1. ZnO (F-43m), at 2 GPa: Tersoff (force field) V/N 11.6 Å3/atom; vs observed: ZnO (P63mc) at ambient pressure: volume = 11.90 Å³/atom (298 K, diffraction)
2. InAl₂Sb₃ (P3m1): PBEsol V/N 31.0 Å3/atom
3. CsCl-type PdCa: LDA V/N 19.7 Å3/atom
4. NbCo2Al (P4/mmm): PBE V/N 12.9 Å3/atom
5. ZrNbMo2 (Fm-3m): PBE V/N 17.7 Å3/atom
6. Ti2AlC MAX phase (P63/mmc): PBEsol V/N 13.6 Å3/atom
7. hexagonal TiB₂: PBEsol V/N 8.4 Å3/atom; vs observed: volume = 8.59 Å³/atom (diffraction)
8. rhombohedral Sb: PBEsol V/N 29.8 Å3/atom; vs observed: volume = 30.21 Å³/atom (299 K, diffraction)
9. RuAg (R-3m): optB86b-vdW V/N 15.2 Å3/atom
10. Mg3Sb2 (P-3m1), -2% uniaxial strain along [11-20]: r²SCAN V/N 26.0 Å3/atom; vs observed: unstrained Mg3Sb2 (P-3m1): volume = 26.18 Å³/atom (diffraction)
11. BaAlGeH (P3m1), -0.8% uniaxial strain along [0001]: PBE V/N 21.5 Å3/atom; vs observed: unstrained BaAlGeH (P3m1): volume = 21.32 Å³/atom (300 K, diffraction)
12. CsO (Immm): PBEsol V/N 25.4 Å3/atom; vs observed: volume = 26.11 Å³/atom (diffraction)